DFT results

With PBE, we obtain for La10OSe14 (I41/acd, #142) a mean atomic volume of 27.1 A^3/atom. In the lab, it shows a volume of 26.70 Å³/atom (293 K, diffraction).

With PBE, we obtain for dolomite (CaMg(CO3)2) a formation energy of -2.15 eV/atom. In experiments on it, the formation enthalpy is -557.29 kcal/mol (298 K).

Calculations on zero-dimensional perovskite Cs4PbBr6 (R-3c, #167) with revPBE yield a unit cell dimension a of 14.563 angstrom and a c-axis lattice parameter of 17.987 angstrom. In the lab, it shows a = 13.722, c = 17.299 Å (293 K, diffraction).

Calculations on Fe2P (P-62m, #189) with vdW-DF-cx yield a unit cell dimension a of 5.675 angstrom and a c-axis lattice parameter of 3.438 angstrom. In the lab, it shows a = 5.87, c = 3.45 Å (C22 type).

Calculations on CaTaO2N (Pmc21) with PBE0 yield a mean atomic volume of 12.3 A^3/atom.

With r2SCANh, we obtain for CsGdZnTe3 (Cmcm, #63) a spin moment at the Gd site of 7.05 Bohr magnetons.

Calculations on klockmannite CuSe (P63/mmc, #194) (on the r2SCAN structure) with RPA yield a formation energy of -0.20 eV/atom. Measurements on CuSe (P63/mmc) find a formation enthalpy of -39.6 kJ/mol (at 298 K, by calorimetry).

Calculations on NaMnF3 (Pnma) with LAK yield a calculated band gap of 3.15 eV.

Calculations on filled skutterudite LaOs4Sb12 with r2SCAN0 yield a θD of 304 K. When LaOs4Sb12 (Im-3) is measured, the Debye temperature is 270 K (single crystal, calorimetric, relaxation calorimetry).

With r2SCAN-L, we obtain for antifluorite Na2Te a unit cell dimension a of 7.237 angstrom. Experiment gives it a = 7.314 Å (antifluorite).

With HSEsol, we obtain for spinel FeCr2S4 (Fd-3m) a unit cell dimension a of 9.931 angstrom. Measurements on it find a = 9.995 Å (spinel).

With PBE0, we obtain for ThMn12-type TiBe12 a formation energy of -0.15 eV/atom.